When TiAu4 (I4/m) (+2% biaxial strain in the (001) plane) is calculated with HSE, the calculated band gap is 0.0 eV.
We ran GGA-PBEsol on YTi2N3 (I4/mmm) (+2% biaxial strain in the (001) plane, other dimensions held) and found that its energy relative to the unstrained cell is 14.25 meV/atom and its mean in-plane stress, positive in tension is 10.02 GPa.
We ran r²SCAN on WNi2 (I4/mmm) (remark: doubtful: the cell is unstable against strain in DFT) and found that its elastic constant C11 is 274.6 GPa, its elastic constant C12 is 322.1 GPa, its elastic constant C13 is 208.3 GPa, its elastic constant C33 is 475.2 GPa and its elastic constant C44 is 110.7 GPa.
When Mn2NiSn (P4/mmm) is calculated with LDA+SOC, the net magnetic moment is 1.5 μB/atom. Measurements on Mn2NiSn (alloy, Fm-3m) find a saturation moment per atom of 0.7 μB (3 K, SQUID M(H) extrapolated from 7 T to zero field).
When Ge2N2O (Cmc21) is calculated with mBJ, the calculated smallest direct gap is 4.724 eV.
When PdNi6Ag3Sn2 (P-3m1) is calculated with SevenNet-0 (machine-learned potential), the bulk modulus is 136 GPa.
We ran MACE-MPA-0 (machine-learned potential) on Ti2Nb2WRu3 (P4mm) (P4mm order with 33% unlike pairs) and found that its energy relative to the P4mm order with 17% unlike pairs is -19.75 meV/atom.
We ran HISS on TaZrSe2 (P63/mmc) and found that its elastic constant C33 is 330.8 GPa, its elastic constant C44 is 4.38 GPa and its Poisson's ratio (Hill average) is 0.362.
We ran HSE06+D3 on Bi2Sb4SeTe8 (Cm) (+3.6% biaxial strain in the (001) plane, other dimensions held) and found that its mean distance to the nearest neighbour is 2.996 Å, its shortest distance from Sb to its first shell of neighbours is 2.704 Å and its longest distance from Sb to its first shell of neighbours is 3.302 Å.
When Sc3In5 (Cmmm) is calculated with DFT-LDA (remark: doubtful: it includes the strain energy of another functional's geometry), the formation energy is -0.5 eV/atom.
When C10H6Tl2F4N4 (C2/m) (at 2 GPa) is calculated with HSE06+D3(BJ), the mean electron effective mass is 1.58 m_e.
We ran PET-OMat-S (machine-learned potential) on Zr2AgNiCu2In2 (P-4m2) and found that its bulk modulus is 116 GPa.
When Ni3Au (P63/mmc) is calculated with GGA-PBEsol, the volume is 12 Å³/atom.
When Cr2FeGaN (P4/mmm) (+1.2% biaxial strain in the (001) plane) is calculated with MACE-MPA-0 (machine-learned potential), the energy relative to the unstrained cell is 2.356 meV/atom and the mean in-plane stress, positive in tension is 2.716 GPa.
When elemental sulfur (S) (P3221) is calculated with r²SCAN (remark: without LO-TO splitting), the highest zone-center phonon frequency is 491 cm-1. In the lab, S (orthorhombic S8, Fddd) shows a highest zone-centre phonon of 470 cm⁻¹ (powder, Raman).
When Fe2Ni3Cu (P4/mmm) (-0.75% biaxial strain in the (110) plane) is calculated with SevenNet-0 (machine-learned potential), the energy relative to the unstrained cell is 0.486 meV/atom and the mean in-plane stress, positive in tension is -0.891 GPa.
When La2AgSb2O (C2/m) is calculated with GGA-PBEsol, the calculated band gap is 0.0 eV.
When PdPbI6 (R-3m) is calculated with r2SCAN+rVV10, the density is 5.488 g/cm³, the mean distance to the nearest neighbour is 2.788 Å, the lattice constant a is 12.05 Å, the lattice constant c is 7.755 Å and the mean distance from the I site to its first shell of neighbours is 2.722 Å.
When Co2PtSiGe (Amm2) (at 4 GPa) is calculated with PBEsol+DMFT, the largest lasting moment of a d shell in the paramagnet is 0.398 μB, the largest instantaneous moment of a d shell is 1.439 μB and the mass enhancement of the quasiparticles is 1.680.
We ran GGA-PBEsol on FeCo8 (I4/mmm) (+2% uniaxial strain along [110]) and found that its volume is 11 Å³/atom.
We ran GGA-PBEsol on Ca6Al2O (Fm-3m) (on the lattice of Ca6In2O) and found that its density of states within about 0.2 eV of the Fermi level is 1.082 states/eV per atom, its elastic constant C11 is 30.49 GPa, its elastic constant C12 is 36.60 GPa and its elastic constant C44 is 32.91 GPa.
When FrCsMnF5 (Pmmm) is calculated with HSE, the bulk modulus is 21 GPa.
We ran GW (G0W0@r2SCAN) on CdZn5Se2Te4 (P3m1) and found that its calculated smallest direct gap is 1.405 eV.
We ran r2SCAN+D3(BJ) on TaNb2ReS8 (P-6m2) and found that its volume is 19 Å³/atom.